First-principles data

Formula; Space group; Case; lab value; Theory; Result
trigonal ordered Hf0.5Ti0.5N; P3m1; O(N) center (site 4 of 6), x_O = 5.56%; -; DFT-PBEsol; "lattice constant a 3.095 Å; cell parameter along the c axis 15.05 Å; avg. dopant–NN distance (6 neighbors) 2.269 Å; change in cell volume per atom 0.191 %"
monoclinic ordered Sn0.5Ge0.5Se2; P2/m; -; -; PBE+D3(BJ); "lattice constant a 5.919 Å; unit cell dimension b 3.722 Å; cell parameter along the c axis 6.467 Å; density ρ 5.913 g/cm^3; mean nearest-neighbour distance 2.620 Å; cell angle beta (conventional cell) 90.05 °"
TiHfO4; F-43m; Er substituting for Hf, 1 in 4; -; DFT-PBEsol; "lattice constant a 8.706 Å; avg. dopant–NN distance (4 neighbors) 2.042 Å; change in cell volume per atom 2.248 %"
orthorhombic In5Ga2AlSb8 (indium gallium aluminum antimonide); Amm2; -; -; DFT-r2SCAN; "lattice constant a 4.526 Å; unit cell dimension b 18.09 Å; cell parameter along the c axis 12.81 Å"
monoclinic intermetallic Pt5Cu3Al2; C2/m; Zn(Pt) center (next to 2 Al, 4 Cu and 6 Pt), x_Zn = 20%; -; DFT-PBEsol; "lattice constant a 4.837 Å; unit cell dimension b 13.62 Å; cell parameter along the c axis 4.526 Å; avg. dopant–NN distance (12 neighbors) 2.676 Å; change in cell volume per atom -0.846 %"
AlAs (aluminum arsenide); -; Ga(Al) center, 1/27 substitution; -; DFT-PBE; "lattice constant a 5.733 Å; avg. dopant–NN distance (4 neighbors) 2.492 Å; change in cell volume per atom 0.036 %"
monoclinic PdTaNbSe6 (palladium tantalum niobium selenide); Cm; Sb(Se) center (site 1 of 6), 1/30 substitution; -; rVV10; "lattice constant a 12.65 Å; unit cell dimension b 3.422 Å; cell parameter along the c axis 10.70 Å; avg. dopant–NN distance (3 neighbors) 2.945 Å; change in cell volume per atom 0.393 %"
SnSi3C4; Amm2; N substituting for C (next to 2 Si and 2 Sn), 1 in 16; -; DFT-PBEsol; "lattice constant a 3.184 Å; unit cell dimension b 6.405 Å; cell parameter along the c axis 9.069 Å; avg. dopant–NN distance (4 neighbors) 1.980 Å; change in cell volume per atom -0.736 %"
trigonal ordered CdSe0.5Te0.5; P3m1; As(Te) center, 1/9 substitution; -; DFT-PBE; "lattice constant a 4.500 Å; cell parameter along the c axis 7.440 Å; avg. dopant–NN distance (4 neighbors) 2.622 Å; change in cell volume per atom -1.403 %"
hexagonal TiMoS4 (titanium molybdenum sulfide); P-6m2; -; -; PBE+D3(BJ); "lattice constant a 3.220 Å; cell parameter along the c axis 11.86 Å"
tetragonal intermetallic TiVFe2; P4/mmm; (001) biaxial strain, ε∥ = +1%; -; DFT-PBEsol; "lattice constant a 2.893 Å; cell parameter along the c axis 5.736 Å"
pyrite-type ZnSe2; -; -; a = 6.293 Å; DFT-PBEsol; "lattice constant a 6.233 Å; density ρ 6.124 g/cm^3; mean nearest-neighbour distance 2.458 Å; shortest interatomic contact 2.379 Å"
trigonal HfZrTiN3 (hafnium zirconium titanium nitride); P3m1; S(N) center (next to 3 Hf and 3 Zr), x_S = 8.33%; -; DFT-PBEsol; "lattice constant a 3.178 Å; cell parameter along the c axis 7.744 Å; avg. dopant–NN distance (6 neighbors) 2.426 Å; change in cell volume per atom 4.018 %"
C15 TiCo2; Fd-3m; Ni(Co) center, 1/16 substitution; -; DFT-PBEsol; "lattice constant a 6.557 Å; avg. dopant–NN distance (6 neighbors) 2.329 Å; change in cell volume per atom 0.193 %"
alpha-CdSO4; Pmn21; -; a = 6.558, b = 4.698, c = 4.719 Å (diffraction, on the paper's own axes), density = 4.69 g/cm³ (293 K); DFT-PBEsol; "lattice constant a 6.519 Å; unit cell dimension b 4.736 Å; cell parameter along the c axis 4.768 Å; density ρ 4.703 g/cm^3; mean nearest-neighbour distance 1.612 Å; shortest interatomic contact 1.479 Å"
monoclinic HfSnS2Se2; Pm; -; -; PBE+D3(BJ); "lattice constant a 5.985 Å; unit cell dimension b 3.667 Å; cell parameter along the c axis 6.542 Å; density ρ 6.007 g/cm^3; mean nearest-neighbour distance 2.579 Å; cell angle beta (conventional cell) 90.87 °"
orthorhombic MgZn2O3 (magnesium zinc oxide); Cmc21; Ga(Zn) center (site 2 of 2), 1/8 substitution; -; DFT-PBE; "lattice constant a 3.305 Å; unit cell dimension b 17.06 Å; cell parameter along the c axis 5.282 Å; avg. dopant–NN distance (4 neighbors) 1.919 Å; change in cell volume per atom 1.114 %"
BCT-ZnO; -; -; ZnO (wurtzite, P63mc): density = 5.7 g/cm³ (300 K); DFT-r2SCAN; "lattice constant a 5.513 Å; cell parameter along the c axis 3.249 Å; density ρ 5.474 g/cm^3; mean nearest-neighbour distance 1.939 Å; shortest interatomic contact 1.939 Å"
Al4Te2SeS; -; 2D slab; -; DFT-PBEsol; "lattice constant a 3.848 Å; unit cell dimension b 6.658 Å; mean nearest-neighbour distance 2.501 Å; thickness excluding van der Waals radii 5.077 Å; average bond length from Al to its 4 closest atoms 2.542 Å"
La3AgSiS7; P63; P substituting for S (site 1 of 3), 7.14% P; -; DFT-PBE; "lattice constant a 10.50 Å; cell parameter along the c axis 5.855 Å; mean distance between the dopant and the closest atom 2.181 Å; change in cell volume per atom 0.544 %"
rhombohedral CaS (calcium sulfide); R-3m; Cl(S) center, (111)-oriented, in-plane biaxial strain of +1.2%, 1 of 16 sites doped; -; DFT-PBE; "lattice constant a 4.086 Å; cell parameter along the c axis 9.809 Å; avg. dopant–NN distance (6 neighbors) 2.975 Å; change in cell volume per atom -0.186 %"
half-Heusler ScPdSb; F-43m; Ti(Sc) center, 1/8 substitution; -; DFT-r2SCAN; "lattice constant a 6.323 Å; avg. dopant–NN distance (4 neighbors) 2.685 Å; change in cell volume per atom -0.883 %"
cubic intermetallic RuCuAl; F-43m; -; -; DFT-PBE; lattice constant a 5.681 Å
trigonal CdHgZn2S4 (cadmium mercury zinc sulfide); P3m1; (0001) biaxial strain, ε∥ = +2.4%; -; DFT-PBEsol; "lattice constant a 4.039 Å; cell parameter along the c axis 12.87 Å"
rock-salt KCl; Fm-3m; -; a = 6.293 Å (sylvite), density = 2 g/cm³ (sylvite, specific gravity); DFT-PBEsol; "lattice constant a 6.223 Å; density ρ 2.054 g/cm^3; mean nearest-neighbour distance 3.112 Å; shortest interatomic contact 3.112 Å"
tetragonal Sr2ZrTiO6 (strontium zirconium titanium oxide); I4/m; -; -; DFT (LDA); "lattice constant a 5.565 Å; cell parameter along the c axis 8.030 Å; density ρ 5.480 g/cm^3; mean nearest-neighbour distance 2.080 Å; average bond length from Sr to its 8 closest atoms 2.671 Å"
tetragonal TiVO4 (titanium vanadium oxide); P-421m; -; -; DFT-PBEsol; "lattice constant a 4.562 Å; cell parameter along the c axis 5.765 Å; density ρ 4.507 g/cm^3; mean nearest-neighbour distance 1.895 Å; shortest interatomic contact 1.870 Å"
MoVS2Se2; P3m1; -; -; PBE+D3(BJ); "lattice constant a 3.212 Å; cell parameter along the c axis 12.21 Å"
orthorhombic Pt3Pd3GeSi2; Amm2; Cd(Pd) center (11-fold site), x_Cd = 16.7%; -; DFT-PBEsol; "lattice constant a 3.449 Å; unit cell dimension b 11.50 Å; cell parameter along the c axis 6.675 Å; avg. dopant–NN distance (11 neighbors) 2.821 Å; change in cell volume per atom 1.782 %"
C; -; B(C) center in a sheet, 1/32 substitution; -; DFT-PBEsol; "lattice constant a 2.473 Å; thickness excluding van der Waals radii 0.000 Å; avg. dopant–NN distance (3 neighbors) 1.492 Å; per-atom area change ΔA/A0 1.028 %"
monoclinic GeBiSbTe4; P2; -; -; DFT-PBE; "lattice constant a 7.421 Å; unit cell dimension b 9.201 Å; cell parameter along the c axis 7.422 Å; density ρ 6.346 g/cm^3; mean nearest-neighbour distance 2.887 Å; cell angle beta (conventional cell) 109.3 °"
KLaTi2O6; Amm2; P substituting for O (site 1 of 3), 8.33% P; -; DFT-PBE; "lattice constant a 8.154 Å; unit cell dimension b 5.892 Å; cell parameter along the c axis 5.892 Å; avg. dopant–NN distance (2 neighbors) 2.516 Å; change in cell volume per atom 13.72 %"